[DFT (PBEsol)] Ga3AlBP5 in Imm2, no. 44 (remark: doubtful): average electronic part of the relative permittivity = 10.66, mean long-wavelength refractive index = 3.265
[DFT (LDA)] CaY2O4 in Fd-3m: average electronic part of the relative permittivity = 3.770, mean long-wavelength refractive index = 1.942, double refraction (ne − no) = 0.000
[r²SCAN+D3(BJ)] Sr2GaBiO6 in C2/m, no. 12 (remark: doubtful): average electronic part of the relative permittivity = 5.102, mean long-wavelength refractive index = 2.259
[DFT (PBEsol)] K2CuIrH6 in P-3m1, no. 164: average electronic part of the relative permittivity = 3.919, mean long-wavelength refractive index = 1.980
[N12] Ga2S2Te in I41md: average electronic part of the relative permittivity = 6.084, mean long-wavelength refractive index = 2.467, double refraction (ne − no) = -0.103
[DFT (r2SCAN)] Sr2SiGeN4 in I-4, no. 82: average electronic part of the relative permittivity = 4.982, mean long-wavelength refractive index = 2.232, double refraction (ne − no) = -0.087
[DFT (PBEsol)] Mg2Cd3SSe4 in R3m, +1.5% biaxial strain in the (0001) plane, other dimensions held (remark: doubtful): average electronic part of the relative permittivity = 6.289, mean long-wavelength refractive index = 2.508
[r²SCAN+D4] Cs2TeSOF4 in Cm, no. 8: average electronic part of the relative permittivity = 2.572, mean long-wavelength refractive index = 1.604
[EV93] MgGa2SnO6 in R3, no. 146: average electronic part of the relative permittivity = 3.906, mean long-wavelength refractive index = 1.976, double refraction (ne − no) = -0.030
[DFT (PBEsol)] La4Se3SCl4 in Pm, no. 6, -1.2% biaxial strain in the (001) plane (remark: doubtful): average electronic part of the relative permittivity = 7.156, mean long-wavelength refractive index = 2.675
[r²SCAN+D3(BJ)-ATM] ZnSiPSb in Cc, +1.5% biaxial strain in the (001) plane (remark: doubtful): average electronic part of the relative permittivity = 12.31, mean long-wavelength refractive index = 3.509
[DFT (PBEsol)] LaAuS2O in P21, no. 4 (remark: doubtful): average electronic part of the relative permittivity = 7.264, mean long-wavelength refractive index = 2.695
[DFT (PBEsol)] K2ZnSnTe4 in I-42m (remark: doubtful): average electronic part of the relative permittivity = 9.002, mean long-wavelength refractive index = 3.000
[DFT (r2SCAN)] α-CdP2: average electronic part of the relative permittivity = 8.754, mean long-wavelength refractive index = 2.959 [expt.: CdP2 (P43212): refractive index = 3.422 (single crystal, at 632.8 nm, in the basal plane, 293 K); CdP2 (tetragonal): electronic permittivity = 8.1 (single crystal, in the basal plane, 300 K, infrared reflectivity oscillator fit)]
[DFT (PBEsol)] Mg2Cd2SeTe3 in Amm2, no. 38 (remark: doubtful): average electronic part of the relative permittivity = 6.822, average lattice thermal conductivity at 300 K = 4.177 W m⁻¹ K⁻¹, isotropic average of the lattice thermal conductivity tensor at 300 K in the absence of isotopic disorder = 4.259 W m⁻¹ K⁻¹, mean long-wavelength refractive index = 2.612
[DFT (r2SCAN)] Y3Sc2InN6 in C2/m, no. 12, +3.6% uniaxial strain along [010] (remark: doubtful): average electronic part of the relative permittivity = 8.610, mean long-wavelength refractive index = 2.934